{"formula": "Zr3N2", "sg": "R-3m", "case": "ε_[1-100] = +1.2%, uniaxial", "xc": "PBEsol", "volume [Å³/atom]": 14}
{"formula": "A15 Mo3Sn", "sg": "Pm-3n", "case": "-1.6% biaxial strain in the (110) plane", "xc": "PET-MAD-S 1.6 (machine-learned potential)", "volume [Å³/atom]": 16}
{"formula": "SnInPt", "sg": "F-43m", "xc": "LDA", "volume [Å³/atom]": 21}
{"formula": "ScK2SbTe3S", "sg": "Pm", "xc": "r2SCAN", "volume [Å³/atom]": 32}
{"formula": "IrBaSiO6", "sg": "P312", "xc": "mBEEF", "volume [Å³/atom]": 14}
{"formula": "PdCs2H4", "sg": "P42/mnm", "case": "ε_[001] = +3.6%, uniaxial", "xc": "r2SCAN+D3(BJ)-ATM", "volume [Å³/atom]": 24}
{"formula": "rock-salt SnTe", "case": "-1% (111) biaxial strain", "xc": "N12", "volume [Å³/atom]": 31, "lab value": "unstrained SnTe (Fm-3m): volume = 31.11 Å³/atom (diffraction)"}
{"formula": "Zn5MgTe6", "sg": "P3m1", "xc": "PET-OMAD-S (machine-learned potential)", "volume [Å³/atom]": 29}
{"formula": "Ti3NbGa2N2", "sg": "P3m1", "xc": "BEEF-vdW", "volume [Å³/atom]": 13}
{"formula": "GaHf2In3Pd6", "sg": "Cmmm", "xc": "HSE06", "volume [Å³/atom]": 17}
{"formula": "Fe4MoSc", "sg": "F-43m", "xc": "PET-OMat-S (machine-learned potential)", "volume [Å³/atom]": 13}
{"formula": "Pt3Pd", "sg": "I4/mmm", "case": "-1.5% biaxial strain in the (001) plane", "xc": "r2SCAN", "volume [Å³/atom]": 15}
{"formula": "Ti3C2As", "sg": "P63/mmc", "xc": "PET-OMat-S (machine-learned potential)", "volume [Å³/atom]": 12}
{"formula": "wurtzite BeO", "sg": "P63mc", "case": "-1% biaxial strain in the (10-10) plane", "xc": "WC", "volume [Å³/atom]": 7, "lab value": "unstrained BeO (P63mc): volume = 6.90 Å³/atom (diffraction)"}
{"formula": "cubic Laves phase Cr2Ta", "case": "+0.75% (111) biaxial strain", "xc": "r2SCAN+SOC", "volume [Å³/atom]": 14, "lab value": "unstrained Cr2Ta (P63/mmc): volume = 14.11 Å³/atom (diffraction)"}
{"formula": "LaNiBi", "sg": "F-43m", "xc": "MACE-MPA-0 (machine-learned potential)", "volume [Å³/atom]": 25}
{"formula": "Ni6Ru3WMo2", "sg": "C2/m", "case": "-1.2% (001) biaxial strain", "xc": "HSE06", "volume [Å³/atom]": 12}
{"formula": "BaCaMg4Sb2Bi2", "sg": "Cm", "xc": "LDA", "volume [Å³/atom]": 30}
{"formula": "Cs2HfCl4Br2", "sg": "I4/mmm", "xc": "HSE06", "volume [Å³/atom]": 35}
{"formula": "Sn2Mo2LaC", "sg": "P4/mmm", "xc": "r2SCAN", "volume [Å³/atom]": 19}
{"formula": "Zn4AgIrSi2", "sg": "P-6m2", "xc": "vdW-DF-cx", "volume [Å³/atom]": 15}
{"formula": "Ga3AgSc2", "sg": "Pmm2", "xc": "PET-OMat-S (machine-learned potential)", "volume [Å³/atom]": 18}
{"formula": "Au3PdSc2", "sg": "P4mm", "xc": "OFR2", "volume [Å³/atom]": 18}
{"formula": "Pt3NiSc4Sb4", "sg": "P-43m", "xc": "PET-OMAD-S (machine-learned potential)", "volume [Å³/atom]": 20}